## Nb2MoWSe8 (space group Pm), +2% biaxial strain in the (001) plane, other dimensions held
DFT-LDA results
remark: doubtful: the cells may differ in a second way, such as a distortion that only some of them made, so their differences needn't come from the stated change
density of states within about 0.4 eV of the Fermi level: 0.423 states/eV per atom

## Na4Li4HfSnO8 (space group No. 2)
DFT (PBEsol) results
mean electron effective mass: 0.45 electron masses

## Hf6PtSn (space group R-3)
SOGGA11 results
density of states within about 0.4 eV of the Fermi level: 0.918 states/eV per atom

## Zn2InSb2 (space group No. 139), -1.2% isotropic strain within the (110) plane
HSE06 hybrid DFT results
volume: 25.2 Å³ per atom

## Zr5Co2SiGe3 (space group No. 156)
DFT (PBEsol) results
density: 6.819 g/cm³
mean distance to the nearest neighbour: 2.640 Å
lattice constant a: 4.306 Å
lattice constant c: 12.43 Å
mean distance from the Zr site to its first shell of neighbours: 3.004 Å

## pyrite-type GeN2, [111] axis strained by -3%, remaining dimensions unchanged
DFT-LDA results
hole mass (harmonic mean over directions): 0.486 m_e

## ordered In0.875Ga0.125Sb (space group No. 115), +0.8% [110] uniaxial strain
r2SCAN meta-GGA results
energy relative to the unstrained cell: 0.224 meV/atom
uniaxial stress, positive in tension: 0.287 GPa

## USiS (space group P4/nmm), +1.6% biaxial strain in the (001) plane
DFT (PBEsol) results
lattice constant a: 3.771 Å
lattice constant c: 7.778 Å
density: 8.954 g/cm³
mean distance to the nearest neighbour: 2.686 Å
shortest distance from S to its first shell of neighbours: 2.695 Å
longest distance from S to its first shell of neighbours: 2.739 Å
experiment: unstrained USiS (P4/nmm): a = 3.767, c = 8.285 Å (diffraction); unstrained USiS (tetragonal, P4/nmm): density 8.42 g/cm³ (calculated from X-ray cell)

## MgGa2HfO6 (space group No. 146)
SevenNet-0 (machine-learned potential) results
shear modulus (Hill average): 65.20 GPa
Young's modulus (Hill average): 172.2 GPa
elastic constant C11: 278.1 GPa
elastic constant C12: 138.6 GPa
elastic constant C13: 95.19 GPa
elastic constant C33: 237.6 GPa

## RbLiGeF6 (space group No. 149)
r2SCAN meta-GGA results
onset of strong absorption (10 per μm): 8.035 eV
reflectance at 589 nm: 2.579 %
refractive index at 589 nm: 1.383
extinction coefficient at 589 nm: 0.000
refractive index at 193 nm: 1.473
extinction coefficient at 193 nm: 0.000

## Nb4Ag (space group No. 87)
DFT-LDA results
density of states within about 0.2 eV of the Fermi level: 0.952 states/eV per atom

## SrMg3Ge8O20 (space group No. 6)
rigid-ion Morse (force field) results
remark: without LO-TO splitting
highest zone-center phonon frequency: 940 cm⁻¹

## MgAlInGeO6 (space group R3)
HSE06 hybrid DFT results
remark: doubtful
hole mass (harmonic mean over directions): 1.800 m_e

## Mg2GeO4 (space group No. 74)
r2SCAN meta-GGA results
mean electron effective mass: 0.38 electron masses

## Au4AgBi (space group No. 12)
DFT (PBEsol) results
formation energy: 0.03 eV per atom

## monoclinic AgCNS, +1.5% [100] uniaxial strain
r2SCAN meta-GGA results
mean electron effective mass: 0.74 electron masses

## Zn2SnC2 (space group Imm2)
r²SCAN+rVV10 results
formation energy: 0.90 eV per atom

## Fe4CoNi3 (space group P4mm), +3% biaxial strain in the (100) plane
DFT (PBEsol) results
remark: doubtful
net magnetic moment: 1.69 μB per atom

## Cs4CrSe4 (space group No. 121)
DFT-LDA results
volume: 36.6 Å³ per atom

## NaClF (space group No. 139)
DFT (PBEsol) results
hole mass (harmonic mean over directions): 1.753 m_e

## Cu5Au2Al (space group I4/mmm)
r²SCAN+SOC results
formation energy: -0.12 eV per atom

## Ti3Mo5 (space group No. 44)
r2SCAN meta-GGA results
density: 8.193 g/cm³
mean distance to the nearest neighbour: 2.666 Å
lattice constant a: 3.157 Å
lattice constant b: 4.504 Å
lattice constant c: 17.77 Å
mean distance from the Ti site to its 14 nearest neighbours: 2.925 Å

## Nb3C2 (space group P4/mbm)
PET-MAD-S 1.6 (machine-learned potential) results
volume: 12.2 Å³ per atom

## Y3Co7Cu2 (space group No. 166)
MACE-MPA-0 (machine-learned potential) results
bulk modulus: 117 GPa

## FePt3Ni3 (space group No. 160)
DFT (PBEsol) results
volume: 12.9 Å³ per atom

## LaPd2Zn2 (space group No. 139)
MACE-MPA-0 (machine-learned potential) results
elastic constant C44: 22.72 GPa
Poisson's ratio (Hill average): 0.388
longitudinal speed of sound in a polycrystal: 3.549 km/s
transverse speed of sound in a polycrystal: 1.516 km/s
elastic Debye temperature: 188.3 K

## Fe2CoNi (space group No. 123), -4.5% isotropic strain within the (110) plane
DFT (PBEsol) results
lattice constant a: 2.859 Å
lattice constant c: 5.068 Å
density: 9.223 g/cm³
mean distance to the nearest neighbour: 2.318 Å
shortest distance from Fe to its first shell of neighbours: 2.317 Å
longest distance from Fe to its first shell of neighbours: 2.859 Å

## C10H6P4O4 (space group No. 69)
r²SCAN+D3(BJ) results
formation energy: -0.19 eV per atom

## BiSe2 (space group No. 12)
r²SCAN+D3(BJ) results
calculated band gap: 0.96 eV

## HgFeC4N4S4 (space group I-4)
PBEsol+DMFT results
largest lasting moment of a d shell in the paramagnet: 3.717 μB
largest instantaneous moment of a d shell: 3.767 μB

## YRh2GaGe (space group P4/nmm)
MACE-MPA-0 (machine-learned potential) results
bulk modulus: 118 GPa

## SnZnSe2, two-dimensional crystal, +1.2% equibiaxial in-plane strain
DFT (PBEsol) results
remark: doubtful
ionization potential: 5.39 eV